DFT results

Cu8MnV7O32 (space group Cm, No. 8) / r²SCAN+U+rVV10 / density ρ: 4.66 g/cm3 / energy relative to the most stable decomposition products: 156 meV per atom
beta-InSe (space group P63/mmc, No. 194) / HSE06+D3 / calculated band gap Eg: 1.21 eV [experiment: band gap 1.28 eV]
PtSnBi (space group P2/m) / DFT-r2SCAN / mean atomic volume: 25.2 Å3/atom
Rh5Pb3 (space group Pbam), (201) surface / DFT-r2SCAN / non-dissociative H2O adsorption energy with the r2SCAN functional: -0.49 eV